DFT results

At the r²SCAN level, CoAgCu [No. 12] shows a lattice parameter along the a axis of 8.616 Å, a lattice constant b of 2.689 Å, a unit-cell edge length c of 7.509 Å, a density of 9.552 g/cm³, a mean nearest-neighbour distance of 2.506 Å and a lattice parameter β (conventional cell) of 113.0 deg.
According to r2SCAN0, a neutral v_O center (site 2 of 3) in ordered Sr₀.₅Ca₀.₅Al₂O₄ [No. 44] (supercell size: 42 atoms) has a calculated max. energy gap near E_F of 4.890 eV and a calculated ε(lowest unoccupied) − ε(highest occupied) of 4.890 eV.
At the DFT-LDA level, an atomically thin sheet of ordered W₀.₈Mo₀.₂S₁.₄Se₀.₆ [No. 8] (1-layer slab) (remark: doubtful) shows an ionization energy of 5.9 eV.
According to DFT-LDA, a (100) slab of ordered In₀.₅Ga₀.₅N (~8 Å thick ({11-20} of the parent hexagonal lattice), outermost In replaced by Y) has a calculated smallest direct gap of 1.067 eV.
At the HSE level, a Pb_Ba center in ordered Ba₀.₂₅Sr₀.₇₅O [No. 65] (1 in every 4 substituted) shows a calculated max. energy gap near E_F of 3.595 eV and a calculated ε(lowest unoccupied) − ε(highest occupied) of 3.595 eV.
According to r²SCAN, Al substituting for Ni in UNi4Zn [F-43m] (1 in 16) has a substitution energy E_sub of -0.1 eV.
According to r²SCAN, a (010)-oriented Mg₃RhGa₂ surface [No. 71] (8.8 Å thick film) has an E_vac − E_F of 4.2 eV.
At the GGA-PBEsol level, ZrGe₂O₆ [No. 162] shows an arithmetic mean of the Voigt and Reuss shear moduli of 117.9 GPa, a Hill-averaged Young's modulus of 301.0 GPa, an elastic stiffness coefficient c11 of 398.4 GPa, an elastic stiffness coefficient c12 of 163.8 GPa and an elastic stiffness coefficient c13 of 152.0 GPa.
According to DFT-LDA, a neutral v_Zn center (site 2 of 4) in ordered Sr₀.₂₅Ca₀.₇₅Zn₂ [No. 156] (supercell size: 36 atoms) has a D(E) averaged from about 0.4 eV below to about 0.4 eV above E_F of 0.514 states/eV per atom.
According to TPSSh, In substituting for Si in CaAlSiO4F [C2/c] (1 in 4) has a calculated max. energy gap near E_F of 4.193 eV, a calculated ε(lowest unoccupied) − ε(highest occupied) of 1.303 eV, a M_tot per cell of 1 Bohr magnetons and a highest spin magnetic moment among all atomic sites of 0.381 Bohr magnetons.
According to r2SCAN+SOC, a Ta_Sc center in ScAgGa [No. 194] (1 in every 12 substituted) has a D(E) averaged from about 0.4 eV below to about 0.4 eV above E_F of 0.501 states/eV per atom.
According to r²SCAN, RuTlF₆ [No. 166] has a CBM effective mass of 2.37 m0.
According to DFT-LDA, a Sn_As center (site 1 of 7) in ordered In₀.₁₂₅Al₀.₈₇₅As₀.₈₇₅Sb₀.₁₂₅ [No. 8] (1 in every 21 substituted) (remark: doubtful: it includes the strain energy of another functional's geometry) has a substitution energy E_sub of 2.2 eV.
According to r2SCAN+rVV10, Sc₃SnO [No. 127] has a ΔE_f of -1.7 eV/atom.
At the r²SCAN level, a (010)-oriented Mg₆InGa₅ surface [No. 12] (19.3 Å thick film) shows a D(E) averaged from about 0.2 eV below to about 0.2 eV above E_F of 0.378 states/eV per atom.
At the r²SCAN level, a (010)-oriented CrCo₅ surface [No. 38] (7.4 Å thick film) (remark: doubtful) shows an E_vac − E_F of 4.4 eV.
At the HISS level, the (100) surface of Cs3Ag2Cl3Br2 [I4/mmm] (7.7 Å film) shows a calculated smallest direct gap of 4.611 eV.
According to r2SCAN+D3(BJ), an atomically thin sheet of PdTaF₆ [No. 12] (2-layer-thick film) has an E_vac − E_F of 6.1 eV.
According to PET-OMat-S (machine-learned potential), Hf₅ZrRuS [No. 1] has an arithmetic mean of the Voigt and Reuss shear moduli of 47.68 GPa, a Hill-averaged Young's modulus of 126.5 GPa, an ω_max(Γ) of the simulation cell of 449.7 1/cm, an energy of mixing ΔE_mix (reference states: Zr₆RuS and Hf₆RuS, both in space group P1̄) of 8.064 meV atom⁻¹, a Poisson's ratio from the Hill-averaged bulk and shear moduli of 0.326 and a polycrystalline P-wave velocity of 4.045 km/s.
At the HSE level, a (110)-oriented ZrAg₅ surface [No. 12] (11.0 Å thick film) (remark: doubtful: it includes the strain energy of another functional's geometry) shows an E_surf of 1.2 J/m2.
At the HSE level, a Sn_Mg center in wolframite-type MgMoO₄ [No. 13] (1 in every 4 substituted) shows a calculated max. energy gap near E_F of 3.322 eV and a calculated ε(lowest unoccupied) − ε(highest occupied) of 0.000 eV. Measurements on undoped MgMoO4 (C2/m) find a band gap of 4.97 eV (single crystal, optical absorption edge).
At the HSE level, Hf₄AuC₂S [No. 187] shows a D(E) averaged from about 0.4 eV below to about 0.4 eV above E_F of 0.367 states/eV per atom.
According to rMS-RPBEl, SrAgAl5Ga [P4mm] has a calculated band gap of 0.0 eV.
According to DFT-LDA, a (100) film of BaAu2InSn (about 9 Å thick) has an E_vac − E_F of 3.7 eV.